Task: estimate the r2SCAN+rVV10 result for a neutral Al-on-V antisite (site 1 of 3) in TiV3Al2C2 (space group P3m1) (32-atom cell, from the pure elements).
Answer: E_form 1.69 eV

Q: What does revTPSS give for rock-salt HfN (space group Fm-3m)?
A: The cell volume per atom is 11.5 Å3/atom.
Experimentally, it has a volume of 11.53 Å³/atom (diffraction).

Task: estimate the r2SCAN result for a free-standing 2D crystal of alpha-TiBr3 (layer number N = 1) (remark: doubtful: the cells may be in different spin or electronic states, so their differences needn't come from the stated change).
Answer: calculated E_g 0.47 eV

Task: estimate the PBE result for the (110) surface of MnCoPd2 (space group Pmmm) (4.4 Å film).
Answer: near-Fermi-level density of states (DOS, window half-width ≈ 0.2 eV) 1.078 states/eV per atom, spin polarization near the Fermi level -63.37 % and largest local spin magnetic moment μ_spin 3.975 μB